Simulation summary

r²SCAN gives the (100) surface of NiAl in C2/m (10.7 Å film) an average nearest-neighbor distance of 2.422 Å, a film thickness (nucleus to nucleus) of 9.042 Å and a minimum atomic pair distance r_min of 2.383 Å.
GGA-PBEsol predicts that a Zr atom occupying a Hf lattice site in HfTiO₄ in No. 12 (1 in 6) has a computed largest Eg near the Fermi energy of 2.709 eV and a computed E_LUMO − E_HOMO of 2.709 eV. Experiment gives HfTiO4 (orthorhombic, Pbcn) an optical gap of 3.42 eV (nanostructure, nanocrystalline sputtered film, allowed indirect transition, optical transmission).
HSE gives TiO₂ in No. 62 a computed energy band gap of 4.8 eV. As measured, TiO2 (phase not stated) has a band gap of 3.2 eV (bulk).
GGA-PBE gives WSSe in No. 160 a computed direct band gap of 1.809 eV. As measured, WSSe (alloy, P63/mmc) has an optical gap of 1.77 eV (1 layer, micro-photoluminescence peak).
GGA-PBEsol predicts that the (112̄0) NbSiC₂ surface in No. 156 (9.7 Å film) has an electronic DOS in a window of about ±0.2 eV centered on the Fermi energy of 0.386 states/eV per atom.
GGA-PBE gives the (112̄0) InGaZnO₄ surface in No. 160 (4.9 Å film) an E_vac − E_VBM of 5.6 eV.
GGA-PBE gives C49 TiSi2 in Cmcm a volume per atom of 14 Å3/atom. In the lab, TiSi2 (Fddd) shows a volume of 14.14 Å³/atom (diffraction).
HSE06@PBE gives a Zn atom occupying a Cd lattice site (site 2 of 5) in MgCd₅Se₅Te in No. 8 (1 in 15) a computed largest Eg near the Fermi energy of 1.474 eV and a computed E_LUMO − E_HOMO of 1.474 eV.
PBE+D3(BJ) gives a 2D slab of Hf₂ZrSe₆ in No. 162 (1 layer) an electron affinity (EA) of 5.0 eV.
PET-OMat-S (machine-learned potential) gives the (11-20) surface of InAl2P3 in P3m1 (7.9 Å film) a surface energy of 0.7 J m-2.
MACE-MPA-0+D3(BJ) (machine-learned potential) gives a neutral vacant O site (site 5 of 5) in Mg₃Zn₅O₈ in No. 38 (32-atom cell, from the pure elements) a defect formation energy of 4.8 eV.
HSE03 gives W₄Se₇Te in No. 156 a computed largest Eg near the Fermi energy of 1.008 eV and a computed E_LUMO − E_HOMO of 1.008 eV.
HSE predicts that the (001) LaYO₃ surface in No. 12 (22.9 Å film) has an electron affinity (EA) of 1.1 eV.
PBE0@PBE predicts that ZnCdTe2 in R3m has a computed largest Eg near the Fermi energy of 2.002 eV and a computed E_LUMO − E_HOMO of 2.002 eV.
GGA-PBE predicts that a neutral As vacancy in a sheet of As2Se3 (30-atom cell, As-rich) (remark: doubtful: it includes the strain energy of another functional's geometry) has a defect formation energy of 1.2 eV.
GGA-PBEsol predicts that a neutral vacant Si site (next to 3 Si and 1 Sn) in SnGeSi in No. 156 (24-atom cell) has an electronic DOS in a window of about ±0.4 eV centered on the Fermi energy of 0.301 states/eV per atom.
RPBE gives Pt6NiPdSi8 in Cm an electronic DOS in a window of about ±0.4 eV centered on the Fermi energy of 0.254 states/eV per atom.
r²SCAN gives a neutral Ge vacancy in GeSb2Te4 in R-3m (28-atom cell) a mean radial shift ⟨Δr⟩ of the defect's first neighbours (negative if inward) of -0.051 Å and a maximum host-atom displacement Δr_max of 0.508 Å.
rSCAN predicts that SnGe₃ in No. 160 has an electronic DOS in a window of about ±0.4 eV centered on the Fermi energy of 0.051 states/eV per atom.
GGA-PBE predicts that the (001) HfZrO₄ surface in No. 4 (10.5 Å film) has an electron affinity (EA) of 1.6 eV.
optB88-vdW predicts that a neutral W vacancy (next to 6 Se) in W2SSe3 in P3m1 (24-atom cell, from the pure elements) (remark: doubtful: it includes the strain energy of another functional's geometry) has a defect formation energy of 4.4 eV.
MACE-MPA-0 (machine-learned potential) predicts that the (112̄0) LiAlPI surface in No. 160 (4.2 Å film) (remark: doubtful: the cells may differ in a second way, such as a distortion that only some of them made, so their differences needn't come from the stated change) has a surface energy of -0.3 J m-2.
GGA-PBEsol gives Si₂CGe in No. 156 a formation energy per atom of 0.4 eV per atom.
vdW-DF-C09 gives Cd₆Se₃TeS₂ in No. 8 (remark: doubtful: it includes the strain energy of another functional's geometry) a ΔH_mix relative to Cd₂SeTe (R3m) and Cd₂SeS (R3m) of -2.466 meV per atom.
GGA-PBE gives the (010) HfTiSi₂ surface in No. 26 (10.3 Å film) an average nearest-neighbor distance of 2.520 Å, a film thickness (nucleus to nucleus) of 9.352 Å and a minimum atomic pair distance r_min of 2.393 Å.
PW91 gives TaMoGe₂Si₂ in No. 38 an electronic DOS in a window of about ±0.4 eV centered on the Fermi energy of 0.305 states/eV per atom.
PET-OMat-S (machine-learned potential) gives Ni2CdO4 in I41/a a volume per atom of 11 Å3/atom.
GGA-PBEsol gives neutral interstitial Sc in Ba₂CuScO₄ in No. 123 (32-atom cell) a maximum host-atom displacement Δr_max of 0.863 Å.
PBE+D3(BJ) predicts that a 2D slab of Bi₂Te₂Se in No. 166 (2 layers) has an average nearest-neighbor distance of 3.052 Å, a vertical distance between the top and bottom atoms of 17.18 Å and a mean interlayer distance of 9.934 Å.
GGA-PBEsol gives the (0001) hexagonal close-packed Ag surface (7.0 Å film) (remark: doubtful) an electronic DOS in a window of about ±0.2 eV centered on the Fermi energy of 0.305 states/eV per atom.
GGA-PBE gives Ta2O5 in Cmmm an a of 3.866 Å, a b of 13.14 Å, a c-axis length of 3.886 Å, a crystallographic density Dx of 7.434 g cm⁻³, an average nearest-neighbor distance of 1.947 Å and a Ta–neighbour distance averaged over the 6 closest atoms of 2.005 Å. As measured, Ta2O5 (rhombic) has a density of 8.2 g/cm³.
rVV10 predicts that the (112̄0) InGaAlAs₃ surface in No. 156 (4.2 Å film) (remark: doubtful: it includes the strain energy of another functional's geometry) has a surface energy of 0.6 J m-2.